Simulation summary

DFT-r2SCAN gives β-strontium bromide (Fm-3m) a volume of 33.9 Å³ per atom. Experimentally, SrBr2 (P4/n) has a volume of 32.22 Å³/atom (diffraction). r²SCAN+rVV10 gives PtAu (P4/mmm) (-1% biaxial strain in the (110) plane) a volume of 16.2 Å³ per atom. DFT-r2SCAN predicts that TaNb₂VO₁₀ (Pm) has a volume of 13.2 Å³ per atom. PET-OMat-S (machine-learned potential) gives ScTaGe4 (F222) (-0.8% uniaxial strain along [100]) a volume of 17.2 Å³ per atom. SevenNet-0 (machine-learned potential) predicts that ordered Cs₀.₅Rb₀.₅GeCl₃ (Pm) (-1.6% uniaxial strain along [100]) has a volume of 35.6 Å³ per atom. DFT-PBEsol gives Au2AgSn (P-6m2) a volume of 21.1 Å³ per atom. DFT-PBEsol predicts that SrScB4C4 (P4/m) has a volume of 10.2 Å³ per atom. r²SCAN+rVV10 predicts that PbGe₂SnTe₅ (P3m1) (at 1 GPa) has a volume of 29.4 Å³ per atom. DFT-PBE predicts that In₆PtGe₂O₉ (Fm-3m) (+1% biaxial strain in the (001) plane) has a volume of 15.0 Å³ per atom. Experimentally, unstrained In6PtGe2O9 (Fm-3m) has a volume of 14.14 Å³/atom (293 K, diffraction). PET-MAD-S 1.6 (machine-learned potential) gives InB₂N₂Sb (Cm) (at 6 GPa) (remark: doubtful: it relaxed to a cell whose proportions differ from the given one's by over 8%) a volume of 14.4 Å³ per atom. GFN1-xTB (tight binding) predicts that 3C-germanium carbide (+2.4% uniaxial strain along [111]) has a volume of 12.6 Å³ per atom. DFT-PBE gives gallium phosphide (R-3m) a volume of 21.0 Å³ per atom. As measured, GaP (F-43m) has a volume of 20.24 Å³/atom (diffraction).